Simulation summary

When Y2HfN3 [#164] is calculated with DFT-HSE06, the E_form is -1.85 eV atom⁻¹. When AlGaB2Sb3As [Pm] is calculated with DFT-HSE06, the average volume per atom is 21.8 A^3/atom. We ran DFT (LDA) on Cs4I3F [#221] (remark: doubtful) and found that its directionally averaged hole effective mass (harmonic mean) is 6.115 m₀. When Sc2Al2GeO8 [#12] is calculated with DFT-r2SCAN (remark: doubtful: the cell and its end members may not have kept one structure), the energy of mixing ΔE_mix (reference states: Al4GeO8 and Sc4GeO8, both in space group C2/m) is 71.89 meV/atom. When Mg2PdAuAl [#15] is calculated with EAM (force field) (remark: doubtful: it relaxed to a cell whose proportions differ from the given one's by over 8%), the average volume per atom is 19.8 A^3/atom. When SrLa2S2F4 [#139] (-1% biaxial strain in the (001) plane) is calculated with PET-MAD-S 1.6 (machine-learned potential) (remark: without LO-TO splitting), the highest-frequency Γ mode without LO–TO splitting is 377 cm⁻¹. When Ti4Mo [#166] is calculated with optB86b-vdW, the electronic density of states near the Fermi level (within about 0.2 eV) is 1.186 states/eV per atom. When Pb3MgS2Se2 [R-3m] is calculated with DFT (LDA), the average volume per atom is 24.0 A^3/atom. We ran r²SCAN+rVV10 on Cs2KIrH6 [#225] and found that its average volume per atom is 16.8 A^3/atom. We ran r²SCAN+SOC on Mg3Cu3S4Te2 [#156] and found that its average volume per atom is 22.5 A^3/atom. When TaZnRhAl [#216] is calculated with r²SCAN+SOC, the theoretical VBM–CBM gap is 0.00 eV. When ScRhNiGa [#216] is calculated with DFT-PBEsol, the theoretical VBM–CBM gap is 0.00 eV. We ran B3PW91 on Li2BeSi [F-43m] and found that its theoretical minimum direct band gap is 1.852 eV. We ran GW (G0W0@r²SCAN) on SiGe [Pmm2] and found that its theoretical minimum direct band gap is 1.245 eV. When KBa2AgBr6 [R3] is calculated with DFT-PBEsol, the static k value is 7.1. When chalcopyrite magnesium silicon nitride [#122] (+1.5% uniaxial strain along [110]) is calculated with DFT-r2SCAN (remark: without LO-TO splitting), the highest-frequency Γ mode without LO–TO splitting is 884 cm⁻¹. In the lab, unstrained MgSiN2 (wurtzite-derived orthorhombic, Pna21) shows a highest zone-centre phonon of 1026 cm⁻¹ (powder, Raman). We ran TM on LuGa2AlO6 [#148] and found that its theoretical VBM–CBM gap is 3.41 eV. When KTlPbI4 [#8] is calculated with DFT-HSE06, the average bond length from Tl to its 8 closest atoms is 3.681 Å and the average bond length from K to its 8 closest atoms is 3.700 Å. We ran DFT-HSE06 on In3NAs2 [#156] (+3% uniaxial strain along [0001], other dimensions held) and found that its theoretical VBM–CBM gap is 0.00 eV. We ran DFT-r2SCAN on SrAl2S2Se2 [#66] and found that its E_form is -1.59 eV atom⁻¹. We ran DFT-HSE06 on IrCu4Al5 [#83] and found that its electronic density of states near the Fermi level (within about 0.2 eV) is 0.216 states/eV per atom. When YPt5 [F-43m] is calculated with DFT-PBEsol, the electronic density of states near the Fermi level (within about 0.2 eV) is 0.874 states/eV per atom. When Cu2NiO2 [#164] is calculated with CHGNet 0.3.0 (machine-learned potential) (remark: doubtful: it relaxed to a cell whose proportions differ from the given one's by over 8%), the second-order elastic constant C11 is 169.6 GPa, the second-order elastic constant C12 is 114.5 GPa, the second-order elastic constant C13 is 127.3 GPa, the second-order elastic constant C33 is 189.0 GPa and the second-order elastic constant C44 is -149.2 GPa. We ran HISS on CaPtSn [P4/nmm] and found that its average volume per atom is 24.5 A^3/atom. We ran DFT (LDA) on Pt3Tl [Pm-3m] and found that its E_form is -0.04 eV atom⁻¹. We ran PET-OMat-S (machine-learned potential) on In6P2AsSb3 [#156] and found that its average volume per atom is 31.9 A^3/atom. We ran DFT (LDA) on CsMgSb [#129] and found that its average volume per atom is 33.6 A^3/atom. When B5N4P [#82] (+0.8% uniaxial strain along [001]) is calculated with GFN1-xTB (tight binding), the strain energy E_s is 0.702 meV/atom and the applied uniaxial stress (σ > 0 for tension) is 4.018 GPa. When ordered Cd0.5Zn0.5S [#26] is calculated with evGW@r²SCAN, the theoretical minimum direct band gap is 3.113 eV. When SrLuZn2Ga2 [#164] is calculated with DFT-r2SCAN, the electronic density of states near the Fermi level (within about 0.2 eV) is 0.368 states/eV per atom, the isotropically averaged Drude plasma energy is 4.164 eV, the intraband plasma frequency ω_p (E ∥ ab) is 4.484 eV, the bare c-axis plasma frequency ω_p,c is 3.435 eV, the (ρλ)_avg over directions is 18.72 10⁻¹⁶ Ω m² and the product of resistivity and electron mean free path in the ab plane is 16.44 10⁻¹⁶ Ω m². When BiSbOS2 [#46] is calculated with SevenNet-0 (machine-learned potential), the E_form is -0.57 eV atom⁻¹. We ran DFT (LDA) on Ba2SrSnO [#123] and found that its theoretical VBM–CBM gap is 0.00 eV.